LaAgS (space group P4/nmm) was studied in r²SCAN, where its mass density equals 5.574 g/cm3, its average nearest-neighbor distance equals 2.916 angstrom, its a-axis length equals 4.854 angstrom, its c-axis length equals 7.050 angstrom and its average distance from the S site to its 4 nearest neighbors equals 2.827 angstrom. Hf3Si3N8 (space group R3) was studied in PBEsol, where its effective mass of electrons equals 1.00 m_0. Ni3S2 (space group Cmcm) was studied in AM05, where its D(E) averaged from about 0.2 eV below to about 0.2 eV above E_F equals 0.820 states/eV per atom. MnCuCo4Sn2 (space group P4/mmm) (+0.75% biaxial strain in the (001) plane) was studied in HISS (remark: doubtful: it relaxed to a cell whose proportions differ from the given one's by over 8%), where its net magnetization equals 1.41 Bohr magnetons per atom. Within vdW-DF-cx, SrRhIrGe2 (space group I-4m2) ((110) in-plane biaxial strain of +0.5%) is found to have an atomic volume of 19.0 Å^3/atom. Within PBEsol, Ba3TiO5 (space group P-43m) is found to have an atomic volume of 19.1 Å^3/atom. FeSe4 (space group C2/m) was studied in PET-OMat-S (machine-learned potential) (remark: without LO-TO splitting), where its maximum zone-center phonon frequency (no LO-TO splitting) equals 256 cm⁻¹. Within r²SCAN, potassium trifluorocobaltate(II) (space group P4/mmm) ([001] axis strained uniaxially by +1.5%) is found to have a net magnetization of 0.00 Bohr magnetons per atom. Within PBEsol, beta-nickel monoaluminide is found to have a D(E) averaged from about 0.2 eV below to about 0.2 eV above E_F of 0.418 states/eV per atom, an average electron speed at the Fermi level of 7.292 10⁵ m/s, a Voigt–Reuss–Hill shear modulus of 77.90 GPa, a Young's modulus (Voigt–Reuss–Hill average) of 203.4 GPa, an energy relative to the CuPt-type phase of -256.3 meV atom⁻¹ and a Poisson's ratio (Voigt–Reuss–Hill average) of 0.305. When it is measured, the shear modulus is 71.5 GPa (polycrystal, 295 K), the Young's modulus is 190 GPa and the Poisson's ratio is 0.307. Within PBEsol, K2HgSnSe4 (space group I-42m) is found to have a Debye temperature from elastic constants of 162.6 K. Within PBEsol, calcium astatide (space group P-3m1) (remark: doubtful: it includes the strain energy of another functional's geometry) is found to have an E_f of -1.58 eV atom⁻¹. Cu6MgGe (space group P4/mmm) was studied in HISS (remark: doubtful: it relaxed to a cell whose proportions differ from the given one's by over 8%), where its lowest Γ-point phonon frequency excluding acoustic modes (imaginary reported as negative) equals 96.22 cm⁻¹.